crystal	space group	case	method	remark	result	lab value
pyrochlore yttrium digermanate	No. 227	-	GGA-PBE	-	average volume per atom 11.4 Å³/atom	Y2Ge2O7 (P43212): volume 13.01 Å³/atom (295 K, diffraction)
TiTaNbCo9 intermetallic	No. 99	(100) in-plane biaxial strain of +1.6%	GGA-PBEsol	-	calculated band gap E_g 0.00 eV	-
TaHf2NbSi4	Pmmm	-	GGA-PBEsol	-	ρ_calc 9.546 g/cm^3; mean NN distance 2.642 angstrom; lattice parameter a 3.678 angstrom; b 4.630 angstrom; lattice parameter c 7.592 angstrom; ⟨d⟩ from the Hf site to its 12 NNs 2.864 angstrom	-
rock-salt zirconium(III) nitride	-	(001) in-plane biaxial strain of -3%	GGA-PBEsol	without LO-TO splitting	ω_max(Γ) 588 cm-1	-
BeZnSe2	P3m1	-	PET-OMat-S+D3(BJ) (machine-learned potential)	-	lowest zone-center optical phonon frequency (negative if imaginary) 70.66 cm-1	-
cobalt monoboride	No. 62	+2.4% uniaxial deformation along [010]	GGA-PBEsol	doubtful	average DOS within approximately ±0.2 eV of the Fermi level 0.180 states/eV per atom	-
tantalum(IV) telluride	-	2D sheet, strained +3% along both in-plane axes	GGA-PBE	-	lowest zone-center optical phonon frequency (negative if imaginary) 89.40 cm-1	-
thallium magnesium zinc hydride (Tl2MgZnH6)	No. 225	(110) in-plane biaxial strain of +2.4%	mBJ	-	calculated band gap E_g 1.84 eV	-
Nb2Ti4C3N3	No. 6	(001) in-plane biaxial strain of +0.8%	GGA-PBE	-	average DOS within approximately ±0.4 eV of the Fermi level 0.338 states/eV per atom	-
rubidium gallium vanadium fluoride (Rb4GaVF12)	No. 164	+3% uniaxial deformation along [0001]	r²SCAN+D3(BJ)	-	strain-induced change in total energy 0.855 meV atom⁻¹; longitudinal stress in uniaxial tension (+) or compression (−) 0.530 GPa	-
wurtzite CdTe	P63mc	-	LDA	-	average volume per atom 33.6 Å³/atom	CdTe (F-43m): volume 34.01 Å³/atom (diffraction)
aluminum orthoniobate	No. 60	(001) in-plane biaxial strain of -2.4%	SevenNet-0 (machine-learned potential)	-	strain-induced change in total energy 13.75 meV atom⁻¹; mean biaxial stress (tension positive) -9.017 GPa	-
GaN5O14	I-4	+4.5% biaxial strain in the (001) plane, other dimensions held	rev-vdW-DF2	-	strain-induced change in total energy 2.383 meV atom⁻¹; mean biaxial stress (tension positive) 1.188 GPa	-
GeSn3O8	No. 115	-	PW91	-	harmonic mean of the directional hole effective masses 2.462 m0	-
Ga5P2As3	No. 160	-	GFN1-xTB (tight binding)	-	average volume per atom 23.4 Å³/atom	-
tantalum niobium vanadium nitride (TaNb3VN5)	No. 160	external pressure of 8 GPa	r²SCAN	-	average DOS within approximately ±0.2 eV of the Fermi level 0.512 states/eV per atom	-